First-principles data

Y4AgAl3 (P4/mmm), (110) surface, 5.0 Å film by EV93 -> average DOS within approximately ±0.2 eV of the Fermi level 0.962 states/eV per atom
RbInBiH (R3m), neutral Bi-on-In antisite, 32-atom cell, from the pure elements by r²SCAN (remark: doubtful) -> ΔE_f 1.32 eV
Pd3Cu7 (100) surface (#12), t_film = 12.9 Å by MACE-MPA-0 (machine-learned potential) -> specific surface energy 1.54 J/m2
Cs3KAg2Sb2 (#6), Hg on the Ag site (HgAg), 1 of 8 replaced by SOGGA (remark: doubtful) -> total magnetic moment per cell 0.241 μB, largest local magnetic moment (spin contribution) 0.023 μB
Sc3CuZn3Si2 (#157), In on the Si site (InSi), 1 of 6 replaced by r²SCAN -> cell length a 6.496 angstrom, c 4.079 angstrom, mean dopant–neighbour distance over the 9 closest atoms 2.802 angstrom, relative change in volume per atom 2.516 %
Zr3PtNi2Zn3 (#189) by r²SCAN+rVV10 -> ΔE_f -0.58 eV per atom
Sn2ZnO3 (#31), 2D sheet, number of layers: 1 by r²SCAN -> electron effective mass 0.57 m_e
V2CoNi2Si4 (11-20) surface (#156), t_film = 7.5 Å by BLYP -> work function Φ 3.74 eV
Li2WO4-IV (#15) by HSE06 -> ΔE_f -2.26 eV per atom [measured: Li2WO4 (R-3): formation enthalpy = -2.373 eV/atom]
Ba2TeSe (#123) by r²SCAN -> calculated band gap 1.32 eV
MoNiP (001) surface (#62), t_film = 10.4 Å by vdW-DF2 -> average DOS within approximately ±0.2 eV of the Fermi level 0.705 states/eV per atom
LaGa3Al (I4mm), (100) surface, 11.2 Å film by PBEsol -> specific surface energy 0.77 J/m2
Ir3Cu2 (#166) by PBEsol -> C33 450.8 GPa, C44 98.09 GPa, ν_H 0.302, longitudinal sound speed in the polycrystalline material 5.104 km/s, isotropic aggregate V_S 2.720 km/s, θ_D from elastic constants 382.9 K
ZrGeSiN4 (#24) by r²SCAN+D3(BJ) -> calculated largest gap near E_F 3.048 eV, calculated E_LUMO − E_HOMO 3.048 eV
Zn3V2O8 (#64) by HISS -> calculated largest gap near E_F 5.292 eV, calculated E_LUMO − E_HOMO 5.292 eV [measured: band gap = 2.96 eV (powder, UV-vis absorption edge with integrating sphere)]
Y6AsS5 (#12) by HISS -> cell volume per atom 21.4 Å³ per atom